{"compound": "spinel magnesium manganese(III) oxide", "space_group": "I4₁/amd", "system": "gap: HSE06, wavelength: 589, thickness: 500", "method": "an independent-particle absorption spectrum (r2SCAN+U, shifted to HSE06's gap)", "calculated offset of the absorption edge above E_g [eV]": 0.09, "spread in the absorption edge across light polarizations [eV]": 0.17, "abs. coeff. (589 nm) [per μm]": 0.00, "theoretical maximum solar cell efficiency for a film 500 nm thick [%]": 2.5, "index of refraction n for 589 nm light": 2.08, "birefringence at 589 nm": 0.309}
{"compound": "sodium barium phosphide NaBaP", "space_group": "P-62m", "system": "gap: HSE06, wavelength: 589, thickness: 500", "method": "an independent-particle absorption spectrum (r2SCAN+rVV10, shifted to HSE06's gap)", "calculated offset of the absorption edge above E_g [eV]": 0.12, "index of refraction n for 589 nm light": 3.25, "birefringence at 589 nm": 0.110}
{"compound": "Sn₂Ge₅Te₂I₁₀", "space_group": "P-3m1", "system": "gap: HSE06, wavelength: 589, thickness: 500", "method": "an independent-particle absorption spectrum (r2SCAN+rVV10, shifted to HSE06's gap)", "calculated offset of the absorption edge above E_g [eV]": 0.23, "spread in the absorption edge across light polarizations [eV]": 0.06, "abs. coeff. (589 nm) [per μm]": 6.66, "theoretical maximum solar cell efficiency for a film 500 nm thick [%]": 19.2, "index of refraction n for 589 nm light": 3.46, "birefringence at 589 nm": 0.051}
{"compound": "TlYSe2", "space_group": "R-3m", "system": "gap: HSE06, wavelength: 589, thickness: 500", "method": "an independent-particle absorption spectrum (r2SCAN+rVV10, shifted to HSE06's gap)", "calculated offset of the absorption edge above E_g [eV]": 1.11, "spread in the absorption edge across light polarizations [eV]": 0.05, "abs. coeff. (589 nm) [per μm]": 0.00, "theoretical maximum solar cell efficiency for a film 500 nm thick [%]": 3.9}
{"compound": "zinc(II) sulfate (ZnSO₄)", "space_group": "I-4", "system": "gap: HSE06, wavelength: 589, thickness: 500", "experiment": "ZnSO4 (zincosite): refractive index 1.669 (at 589 nm, single value)", "method": "an independent-particle absorption spectrum (r2SCAN, shifted to HSE06's gap)", "calculated offset of the absorption edge above E_g [eV]": 0.72, "index of refraction n for 589 nm light": 1.55, "birefringence at 589 nm": 0.009}
{"compound": "SnI2F2", "space_group": "Cmce", "system": "gap: HSE06, wavelength: 589, thickness: 500", "method": "an independent-particle absorption spectrum (r2SCAN+rVV10, shifted to HSE06's gap)", "calculated offset of the absorption edge above E_g [eV]": 0.06, "spread in the absorption edge across light polarizations [eV]": 0.51, "abs. coeff. (589 nm) [per μm]": 2.58, "theoretical maximum solar cell efficiency for a film 500 nm thick [%]": 29.2, "index of refraction n for 589 nm light": 2.16, "birefringence at 589 nm": 0.950}
{"compound": "BaLuF5", "space_group": "P4/nbm", "system": "gap: HSE06, wavelength: 589, thickness: 500", "method": "an independent-particle absorption spectrum (r2SCAN, shifted to HSE06's gap)", "calculated offset of the absorption edge above E_g [eV]": 0.47, "index of refraction n for 589 nm light": 1.60, "birefringence at 589 nm": 0.018}
{"compound": "In3AlAs2P2", "space_group": "Pmc21", "system": "gap: HSE06, wavelength: 589, thickness: 500", "method": "an independent-particle absorption spectrum (r2SCAN+rVV10, shifted to HSE06's gap)", "calculated offset of the absorption edge above E_g [eV]": 0.10, "spread in the absorption edge across light polarizations [eV]": 0.18, "abs. coeff. (589 nm) [per μm]": 3.79, "theoretical maximum solar cell efficiency for a film 500 nm thick [%]": 27.4, "index of refraction n for 589 nm light": 3.44, "birefringence at 589 nm": 0.053}
{"compound": "ordered Hf₀.₅Zr₀.₅Br₂", "space_group": "P-6m2", "system": "gap: HSE06, wavelength: 589, thickness: 500", "method": "an independent-particle absorption spectrum (r2SCAN+rVV10, shifted to HSE06's gap)", "calculated offset of the absorption edge above E_g [eV]": 0.81, "spread in the absorption edge across light polarizations [eV]": 0.02, "abs. coeff. (589 nm) [per μm]": 21.02, "theoretical maximum solar cell efficiency for a film 500 nm thick [%]": 12.0, "index of refraction n for 589 nm light": 4.61, "birefringence at 589 nm": 2.930}
{"compound": "ordered Cs₀.₅Rb₀.₂₅K₀.₂₅O", "space_group": "C2", "system": "gap: HSE06, wavelength: 589, thickness: 500", "method": "an independent-particle absorption spectrum (r2SCAN, shifted to HSE06's gap)", "calculated offset of the absorption edge above E_g [eV]": 0.19, "spread in the absorption edge across light polarizations [eV]": 0.23, "abs. coeff. (589 nm) [per μm]": 0.00, "theoretical maximum solar cell efficiency for a film 500 nm thick [%]": 0.6, "index of refraction n for 589 nm light": 1.71, "birefringence at 589 nm": 0.109}
{"compound": "Pb(OH)2", "space_group": "Pna21", "system": "gap: HSE06, wavelength: 589, thickness: 500", "experiment": "Pb(OH)2 (orthorhombic, Pca21): refractive index 2.229 (at 589 nm)", "method": "an independent-particle absorption spectrum (r2SCAN+rVV10, shifted to HSE06's gap)", "calculated offset of the absorption edge above E_g [eV]": 0.03, "spread in the absorption edge across light polarizations [eV]": 0.08, "abs. coeff. (589 nm) [per μm]": 0.00, "theoretical maximum solar cell efficiency for a film 500 nm thick [%]": 0.0, "index of refraction n for 589 nm light": 2.04, "birefringence at 589 nm": 0.025}
{"compound": "double perovskite Cs2AgGaBr6", "space_group": "Fm-3m", "system": "gap: HSE06, wavelength: 589, thickness: 500", "method": "an independent-particle absorption spectrum (r2SCAN+rVV10, shifted to HSE06's gap)", "calculated offset of the absorption edge above E_g [eV]": 0.81, "index of refraction n for 589 nm light": 2.29, "birefringence at 589 nm": 0.000}
{"compound": "CdGeP2", "space_group": "Pna21", "system": "gap: HSE06, wavelength: 589, thickness: 500", "experiment": "CdGeP2 (I-42d): size of the birefringence 0.0135 (at 2100 nm, optically positive, prism); CdGeP2 (chalcopyrite, I-42d): refractive index 3.15 (at 10600 nm)", "method": "an independent-particle absorption spectrum (r2SCAN+D4, shifted to HSE06's gap)", "calculated offset of the absorption edge above E_g [eV]": 0.19, "spread in the absorption edge across light polarizations [eV]": 0.19, "abs. coeff. (589 nm) [per μm]": 1.41, "theoretical maximum solar cell efficiency for a film 500 nm thick [%]": 20.3, "index of refraction n for 589 nm light": 3.64, "birefringence at 589 nm": 0.098}
{"compound": "In₂MgSiP₄", "space_group": "Pmn2₁", "system": "gap: HSE06, wavelength: 589, thickness: 500", "method": "an independent-particle absorption spectrum (r2SCAN, shifted to HSE06's gap)", "calculated offset of the absorption edge above E_g [eV]": 0.13, "spread in the absorption edge across light polarizations [eV]": 0.12, "abs. coeff. (589 nm) [per μm]": 0.00, "theoretical maximum solar cell efficiency for a film 500 nm thick [%]": 11.3, "index of refraction n for 589 nm light": 3.18, "birefringence at 589 nm": 0.077}
{"compound": "K₂Si₅S₁₁", "space_group": "P1", "system": "gap: HSE06, wavelength: 589, thickness: 500", "method": "an independent-particle absorption spectrum (r2SCAN+rVV10, shifted to HSE06's gap)", "calculated offset of the absorption edge above E_g [eV]": 0.18, "index of refraction n for 589 nm light": 2.29, "birefringence at 589 nm": 0.045}
{"compound": "NiSe6I2", "space_group": "P-1", "system": "gap: HSE06, wavelength: 589, thickness: 500", "method": "an independent-particle absorption spectrum (r2SCAN+rVV10, shifted to HSE06's gap)", "calculated offset of the absorption edge above E_g [eV]": 0.04, "spread in the absorption edge across light polarizations [eV]": 0.17, "abs. coeff. (589 nm) [per μm]": 6.80, "theoretical maximum solar cell efficiency for a film 500 nm thick [%]": 31.0, "index of refraction n for 589 nm light": 3.31, "birefringence at 589 nm": 0.423}
{"compound": "zirconium tantalum nitride ZrTaN₃", "space_group": "Pnma", "system": "gap: HSE06, wavelength: 589, thickness: 500", "method": "an independent-particle absorption spectrum (r2SCAN, shifted to HSE06's gap)", "calculated offset of the absorption edge above E_g [eV]": 0.26, "index of refraction n for 589 nm light": 3.57, "birefringence at 589 nm": 0.378}
{"compound": "Na3RhH4", "space_group": "I4/mmm", "system": "gap: HSE06, wavelength: 589, thickness: 500", "method": "an independent-particle absorption spectrum (r2SCAN, shifted to HSE06's gap)", "calculated offset of the absorption edge above E_g [eV]": 0.01, "spread in the absorption edge across light polarizations [eV]": 0.30, "abs. coeff. (589 nm) [per μm]": 8.83, "theoretical maximum solar cell efficiency for a film 500 nm thick [%]": 31.2, "index of refraction n for 589 nm light": 2.65, "birefringence at 589 nm": 0.597}
{"compound": "LuSb3F12", "space_group": "Cm", "system": "gap: HSE06, wavelength: 589, thickness: 500", "method": "an independent-particle absorption spectrum (r2SCAN+D3, shifted to HSE06's gap)", "calculated offset of the absorption edge above E_g [eV]": 0.26, "spread in the absorption edge across light polarizations [eV]": 0.16, "abs. coeff. (589 nm) [per μm]": 0.00, "theoretical maximum solar cell efficiency for a film 500 nm thick [%]": 0.0, "index of refraction n for 589 nm light": 1.70, "birefringence at 589 nm": 0.066}
{"compound": "platinum tin iodide PtSnI₆", "space_group": "R3", "system": "gap: HSE06, wavelength: 589, thickness: 500", "method": "an independent-particle absorption spectrum (r2SCAN+rVV10, shifted to HSE06's gap)", "calculated offset of the absorption edge above E_g [eV]": 0.27, "spread in the absorption edge across light polarizations [eV]": 0.06, "abs. coeff. (589 nm) [per μm]": 22.07, "theoretical maximum solar cell efficiency for a film 500 nm thick [%]": 24.0, "index of refraction n for 589 nm light": 3.66, "birefringence at 589 nm": 0.605}
{"compound": "trinickel tellurate (Ni₃TeO₆)", "space_group": "R-3", "system": "gap: HSE06, wavelength: 589, thickness: 500", "method": "an independent-particle absorption spectrum (r2SCAN+U, shifted to HSE06's gap)", "calculated offset of the absorption edge above E_g [eV]": 0.74, "index of refraction n for 589 nm light": 2.07, "birefringence at 589 nm": 0.093}
{"compound": "NaLiSi3O7", "space_group": "C2221", "system": "gap: HSE06, wavelength: 589, thickness: 500", "method": "an independent-particle absorption spectrum (r2SCAN, shifted to HSE06's gap)", "calculated offset of the absorption edge above E_g [eV]": 0.82, "index of refraction n for 589 nm light": 1.53, "birefringence at 589 nm": 0.003}
{"compound": "La3Cu3Sb4", "space_group": "I-43d", "system": "gap: HSE06, wavelength: 589, thickness: 500", "method": "an independent-particle absorption spectrum (r2SCAN, shifted to HSE06's gap)", "calculated offset of the absorption edge above E_g [eV]": 0.18, "spread in the absorption edge across light polarizations [eV]": 0.00, "abs. coeff. (589 nm) [per μm]": 59.42, "theoretical maximum solar cell efficiency for a film 500 nm thick [%]": 14.6, "index of refraction n for 589 nm light": 4.61, "birefringence at 589 nm": 0.000}
{"compound": "AlSb", "space_group": "F-43m", "system": "gap: HSE06, wavelength: 589, thickness: 500", "experiment": "refractive index 3.4 (approximate)", "method": "an independent-particle absorption spectrum (r2SCAN+rVV10, shifted to HSE06's gap)", "calculated offset of the absorption edge above E_g [eV]": 0.61, "index of refraction n for 589 nm light": 3.69, "birefringence at 589 nm": 0.000}
{"compound": "Ca2HgTeO6", "space_group": "P-1", "system": "gap: HSE06, wavelength: 589, thickness: 500", "method": "an independent-particle absorption spectrum (r2SCAN, shifted to HSE06's gap)", "calculated offset of the absorption edge above E_g [eV]": 0.95, "spread in the absorption edge across light polarizations [eV]": 0.07, "abs. coeff. (589 nm) [per μm]": 0.00, "theoretical maximum solar cell efficiency for a film 500 nm thick [%]": 0.7, "index of refraction n for 589 nm light": 2.04, "birefringence at 589 nm": 0.126}
{"compound": "WSr₂O₄F₂", "space_group": "P-1", "system": "gap: HSE06, wavelength: 589, thickness: 500", "method": "an independent-particle absorption spectrum (r2SCAN, shifted to HSE06's gap)", "calculated offset of the absorption edge above E_g [eV]": 0.05, "spread in the absorption edge across light polarizations [eV]": 0.08, "abs. coeff. (589 nm) [per μm]": 0.00, "theoretical maximum solar cell efficiency for a film 500 nm thick [%]": 0.0, "index of refraction n for 589 nm light": 1.77, "birefringence at 589 nm": 0.027}
{"compound": "AgTl₂AsS₄", "space_group": "I-42m", "system": "gap: HSE06, wavelength: 589, thickness: 500", "method": "an independent-particle absorption spectrum (r2SCAN+rVV10, shifted to HSE06's gap)", "calculated offset of the absorption edge above E_g [eV]": 0.34, "spread in the absorption edge across light polarizations [eV]": 0.06, "abs. coeff. (589 nm) [per μm]": 2.91, "theoretical maximum solar cell efficiency for a film 500 nm thick [%]": 19.3, "index of refraction n for 589 nm light": 3.23, "birefringence at 589 nm": 0.364}
{"compound": "TlRbSbF₅", "space_group": "Cm", "system": "gap: HSE06, wavelength: 589, thickness: 500", "method": "an independent-particle absorption spectrum (r2SCAN+rVV10, shifted to HSE06's gap)", "calculated offset of the absorption edge above E_g [eV]": 0.18, "spread in the absorption edge across light polarizations [eV]": 0.37, "abs. coeff. (589 nm) [per μm]": 0.00, "theoretical maximum solar cell efficiency for a film 500 nm thick [%]": 0.0, "index of refraction n for 589 nm light": 1.76, "birefringence at 589 nm": 0.052}
{"compound": "Tb2O3", "space_group": "C2/m", "system": "gap: HSE06, wavelength: 589, thickness: 500", "experiment": "Tb2O3 (Ia-3): refractive index 1.94 (ceramic)", "method": "an independent-particle absorption spectrum (PBE, shifted to HSE06's gap)", "remark": "4f levels left out", "calculated offset of the absorption edge above E_g [eV]": 0.25, "spread in the absorption edge across light polarizations [eV]": 0.24, "abs. coeff. (589 nm) [per μm]": 0.00, "theoretical maximum solar cell efficiency for a film 500 nm thick [%]": 0.0, "index of refraction n for 589 nm light": 2.05, "birefringence at 589 nm": 0.043}